Simulation summary

formula  symmetry  system  functional  remark  result  measured
Hf2ZrNi4As4  I-42m  -  HSE  -  ΔHf -0.9 eV atom⁻¹  -
Ba2HgPSb(1 0 0) surface  P21/m  film thickness 7.6 Å  HSE  -  IP 3.2 eV  -
Co3PtNi2(11-20) surface  P3m1  film thickness 5.1 Å  GGA-PBEsol  -  density of states within about 0.2 eV of the Fermi energy 1.270 states/eV per atom; spin polarization around the Fermi energy -70.63 %; largest atomic spin magnetic moment 1.980 μB  -
Nb3Si5C8  P3m1  -  r²SCAN  -  density of states within about 0.4 eV of the Fermi energy 0.329 states/eV per atom  -
ScHf4Rh5(1 1 0) surface  P4/mmm  film thickness 9.2 Å  GGA-PBEsol  -  γ_surf 1.7 J/m^2  -
NiAgCu4Al2  R3m  (11-20) surface, 10.3 Å film  GGA-PBEsol  -  electron work function 4.8 eV  -
Ti2Pt9Zn  P4/mmm  Pt-site Ir (Ir_{Pt}) (site 4 of 4), sublattice concentration 1/18  r²SCAN  -  density of states within about 0.4 eV of the Fermi energy 0.507 states/eV per atom  -
MgPt5Pd2(1 0 0) surface  I4/mmm  film thickness 5.8 Å  HSE12  -  calculated energy band gap 0.0 eV  -
copper(II) aluminate (CuAl2O4)  Fd-3m  O-site Cl (Cl_{O}), 3.12% Cl doping  r²SCAN  -  net μ_spin per cell 7 μB  -
pyrochlore mercury pyroantimonate  -  neutral Sb vacancy (V_{Sb}), 44-atom cell, chemical potentials of the pure elements  HSE  doubtful: it includes the strain energy of another functional's geometry  defect formation energy 15.7 eV  -
Co2Pt3Ni4  C2/m  -  DFT-LDA  -  density of states within about 0.4 eV of the Fermi energy 1.306 states/eV per atom; spin polarization around the Fermi energy -47.83 %; largest atomic spin magnetic moment 1.757 μB  -
InGeI3(1 1 0) surface  Cmcm  film thickness 16.5 Å  GGA-PBEsol  -  electron affinity (EA) 3.9 eV  -
NbPtS3Se  Pm  neutral S vacancy (V_{S}) (site 1 of 3), 24-atom cell, chemical potentials of the pure elements  DFT-LDA  doubtful: it includes the strain energy of another functional's geometry  defect formation energy 1.9 eV  -
Zn3SSeTe(1 0 0) surface  Imm2  film thickness 10.1 Å  HSEsol  -  calculated direct band gap 2.329 eV  -
HfZr2S3Se3  Cm  -  PET-OMat-S+D3(BJ) (machine-learned potential)  -  K0 41 GPa  -
Mg3Ir2PdIn3  -  (10-10) surface slab, slab thickness of about 13 Å, indexed in the ordered cell, In atoms nearest the surface replaced with Ga  r²SCAN  -  calculated energy band gap 0.0 eV  -
V6RhCo  Pm-3  Co-site Ir (Ir_{Co}), sublattice concentration 1/4  HSE  -  substitution energy E_sub -2.4 eV  -
Zr6NiGa2  P-62m  neutral Ga interstitial, 27-atom cell, from the pure elements  HSE  doubtful: it includes the strain energy of another functional's geometry  defect formation energy 0.7 eV  -
ordered Cd0.4Zn0.6Se0.4Te0.6(0 1 0) surface  Cm  film thickness 8.6 Å  HSE  -  IP 6.0 eV  -
Mo3S3Se2Te  P3m1  neutral Mo vacancy (V_{Mo}) (next to 6 S), supercell size: 36 atoms  r2SCANh  doubtful: the moment doesn't fit the electron count, so bands are partly filled on this k-mesh  net μ_spin per cell 1 μB; largest atomic spin magnetic moment 0.283 μB  -
CSi4  Imm2  -  r²SCAN  -  atomic volume 16 Å³/atom  -
Mg4Ag3In  P4/mmm  In-site Cd (Cd_{In}), sublattice concentration 1/4  r²SCAN  -  lattice parameter a 4.721 Å; cell parameter along the c axis 6.800 Å; mean distance between the dopant and its 14 nearest neighbours 3.115 Å; relative change in mean atomic volume -0.547 %  -
InAlPAs  Pmm2  (010) surface, 10.2 Å film  GGA-PBEsol  -  electron affinity (EA) 4.4 eV  -
In4Ga4As5Sb3  Amm2  -  SOGGA11  -  ΔHf -0.1 eV atom⁻¹  -
copper aluminum selenide (CuAlSe2)  P42/m  -  PET-MAD-S 1.6 (machine-learned potential)  -  atomic volume 26 Å³/atom  CuAlSe2 (I-42d): volume = 21.54 Å³/atom (diffraction)
SrCa5Se6(0 1 0) surface  C2/m  film thickness 6.3 Å  r2SCAN+D3(BJ)  -  calculated energy band gap 1.5 eV  -
VNbO4(1 0 0) surface  P-421m  film thickness 7.0 Å  r²SCAN  -  average nearest-neighbour interatomic distance 1.887 Å; distance between the top and bottom atomic planes of the slab 6.659 Å; closest atom–atom distance 1.846 Å  -
chalcopyrite silver aluminum ditelluride  -  Te-site Cl (Cl_{Te}), sublattice concentration 1/16  DFT-LDA  doubtful: it includes the strain energy of another functional's geometry  substitution energy E_sub 0.5 eV  -
HfSnSi2O8  Cmmm  neutral O vacancy (V_{O}) (next to 2 Si), 24-atom cell, chemical potentials of the pure elements  GGA-PBEsol  -  defect formation energy 6.1 eV  -
Al6As5Sb  P3m1  Al-site Ti (Ti_{Al}) (site 6 of 6), sublattice concentration 1/24  AM05  -  net μ_spin per cell 0.994 μB; largest atomic spin magnetic moment 0.820 μB  -
CaNi2In2  P-1  -  GGA-PBEsol  -  atomic volume 20 Å³/atom  -
La4CoBiSb  Amm2  -  AM05  -  density of states within about 0.4 eV of the Fermi energy 0.700 states/eV per atom  -